Crystal	Space group	Case	Method	Remark	Result	measured
strontium nickel silicide SrNi3Si2	P6/mmm, #191	-	DFT (PBEsol)	-	lowest optical phonon at the zone centre (negative if imaginary) 74.51 cm⁻¹	-
WMo3Se4Te4	P3m1, #156	-	r²SCAN+rVV10	-	computed band gap 0.52 eV	-
tetragonal scheelite BVO	-	biaxially strained by +3% in the (110) plane	DFT (r2SCAN)	without LO-TO splitting	highest zone-center phonon 848 cm⁻¹	unstrained BiVO4 (monoclinic scheelite (clinobisvanite), C2/c): highest zone-centre phonon 826 cm⁻¹ (powder, Raman spectroscopy)
zinc-blende Si0.5Ge0.5	-	+0.5% [110] uniaxial strain	MS0	-	volume 21.3 Å³ per atom	-
Mg3STe2	P-3m1, #164	-	MS-B86bl	-	electron effective mass 0.26 electron masses	-
rhodium boride Rh2B	Pnnm, #58	-	optB88-vdW	-	formation energy -0.24 eV per atom	-
VSn2I6	C2/m	-	rVV10	-	magnetic moment 0.33 μB per atom	-
Na2N3I	P4/mbm, #127	-	hybrid DFT (HSE06)	-	computed smallest direct gap 4.342 eV	-
copper germanium sulfide	P31m, #157	-	hybrid DFT (HSE06)	doubtful: it includes the strain energy of another functional's geometry	formation energy -0.30 eV per atom	Cu2GeS3 (Cc): formation enthalpy -226 kJ/mol (298 K, EMF)
iron nickel telluride FeNi2Te4	C2/m, #12	biaxially strained by +1% in the (001) plane	DFT (PBEsol)	without LO-TO splitting	highest zone-center phonon 208 cm⁻¹	-
cobalt nickel germanide CoNiGe4	R-3m, #166	-	MACE-MPA-0 (machine-learned potential)	-	volume 15.5 Å³ per atom	-
MoSi	Pm-3m	-	PET-OMat-S (machine-learned potential)	-	formation energy -0.10 eV per atom	-